Simulation summary

Al<sub>2</sub>NiCr (P4/mmm) by PBEsol => elastic constant C<sub>12</sub> 110.5 GPa, elastic constant C<sub>13</sub> 130.3 GPa, elastic constant C<sub>33</sub> 203.8 GPa, elastic constant C<sub>44</sub> 127.9 GPa, largest on-site spin moment 1.933 μB, VRH Poisson's ratio 0.275
IrNdSb (I4<sub>1</sub>md) by SevenNet-l3i5 (machine-learned potential) => B<sub>0</sub> 99 GPa
BaCuTiH6 (F-43m) by PET-OMat-S (machine-learned potential) (remark: without LO-TO splitting) => highest Γ-point phonon frequency 1277 cm^-1
Sn<sub>6</sub>CoPd (R-3) by r²SCAN => DOS near E<sub>F</sub> (about ±0.2 eV) 0.595 states/eV per atom
CH<sub>4</sub>As<sub>2</sub>Te (P2<sub>1</sub>/c) by LDA (remark: doubtful: it includes the strain energy of another functional's geometry) => heat of formation 0.56 eV/atom
HgAg<sub>2</sub>GeS<sub>4</sub> (Pmn2<sub>1</sub>), in the Ag<sub>2</sub>HgGeSe<sub>4</sub> lattice by HSE06 => threshold energy for strong absorption (10 per micrometer) 2.488 eV, optical reflectivity at a wavelength of 589 nm 21.86 %, n at 589 nm 2.704, extinction coefficient at 589 nm 0.350, n at 193 nm 2.263, extinction coefficient at 193 nm 1.085
Pt<sub>5</sub>O<sub>8</sub> (F-43m) by PBEsol => volume 13.3 Å³ per atom
NiPdNa<sub>2</sub>O<sub>4</sub> (P2/m), up-up-down magnetic order by LDA => net spin moment 0.07 μB per atom
AlMo<sub>3</sub>C<sub>2</sub> (P6<sub>3</sub>/mmc) by SOGGA => heat of formation -0.10 eV/atom
NiCo<sub>2</sub>Rh (Pmm2) by PBEsol => distance from cobalt to the furthest atom in its first coordination sphere 2.616 Å
Sn<sub>2</sub>Hg<sub>2</sub>Sr (P2<sub>1</sub>/m) by LDA => volume 26.0 Å³ per atom
BiTi<sub>2</sub>Sb<sub>3</sub> (Fmm2), biaxially strained by -0.5% in the (001) plane by PBEsol+DMFT => largest paramagnetic-state d-shell local moment at long times 0.084 μB, maximum instantaneous local moment of a d shell 1.651 μB, quasi-particle mass in units of the bare band mass 1.144
CsAsH<sub>4</sub> (C2) by HSE06 => electron band mass 0.44 m0
Sn<sub>2</sub>Rh (Fddd) by r²SCAN => volume 20.1 Å³ per atom; vs expt.: Sn2Rh (I4/mcm): volume = 19.25 Å³/atom (diffraction)
Bi<sub>2</sub>NiRuTi<sub>2</sub> (I-42d) by PBEsol => B<sub>0</sub> 132 GPa
ZnY2Cu2 (P4/mbm) by r2SCAN-L => theoretical band gap 0.00 eV